Simulation summary

Calculations on Al₂Fe₂₁B₆ (space group #225) (j: 1.0, double counting: fixed, kelvin: 600) with r2SCAN+DMFT at 600 K with J = 1 eV and a fixed double counting, paramagnetic yield a charge gap of the paramagnetic DMFT solution of 0.0 eV, a DMFT long-time local moment along one axis in the paramagnetic state, maximum over sites of 2.38 μB and a maximum DMFT instantaneous local moment √⟨m_z²⟩ of 2.68 μB.

With r2SCAN+rVV10, against HSE06's band edges, we obtain for an Au vacancy (V(Au)) in AuCsTe (space group #51) an acceptor energy level EA measured from the top of the valence band of 0.57 eV and a depth ΔE of the deepest defect level from the closer of Ec and Ev of 0.57 eV.

Calculations on Ga₃Ni₄Ce₂ (space group #64) with r2SCAN meta-GGA yield an E_form of -0.50 eV atom⁻¹.

With r2SCAN meta-GGA, we obtain for Nb₄Pb₃O₁₃ (space group #160) a mean atomic volume of 15.0 Å3/atom.

With evGW0 from r2SCAN, we obtain for Rb₂SHI (space group #11) a smallest direct gap from eigenvalue self-consistent GW0 of 6.36 eV.

With r2SCAN meta-GGA, we obtain for In₂HgO₄ (space group #227) a mean atomic volume of 14.3 Å3/atom.

With HSE06 hybrid DFT, we obtain for ScTe₅ (space group #63) an E_form of -0.55 eV atom⁻¹.

Calculations on In₅Ni₂Sc₄ (space group #55) with r2SCAN meta-GGA yield a bulk modulus B of 79 GPa.

With r2SCAN meta-GGA, we obtain for trirutile VTa₂O₆ (species: O2) a ΔE for O₂ release of 8.85 eV per molecule and a first-step weight loss due to O₂ release of 18.9 %.

Calculations on perovskite calcium stannate with G0W0 from r2SCAN yield a calculated Eg^G₀W₀ of 4.88 eV. Experimentally, CaSnO3 (Pnma) has a band gap of 4.6 eV (powder, diffuse reflectance).

Calculations on interstitial B in Mg4ZrN4 (space group P-1) with r2SCAN meta-GGA yield a binding energy Eb of one inserted B atom of -1.13 eV, a relaxation volume of one B interstitial of 3.9 Å³ and a change in total cell magnetisation on addition of one boron atom of 1 μB.

Calculations on AgSmAs₂ (space group #62) with r2SCAN meta-GGA yield a G-modulus of 47 GPa and a Young's modulus of 120 GPa.

With r2SCAN+rVV10, we obtain for Cd₂Sr₆O (space group #14) (remark: the magnetic order is undecided) a site magnetic moment (max.) of 0.07 μB, a magnetisation μ0M of 0.00 T and an absolute DOS spin polarization at EF of 1 %.

Calculations on SbSe (space group Cmce) with r2SCAN+D4 yield a G-modulus of 16 GPa and a Young's modulus of 41 GPa.

Calculations on the ZrSc₅N₄ (100) surface (space group #12) with r2SCAN+rVV10 yield an E_vac − EF of 2.74 eV.

With r2SCAN+rVV10, we obtain for SnGa₄Sb₂Te (space group #82) a mean atomic volume of 29.0 Å3/atom.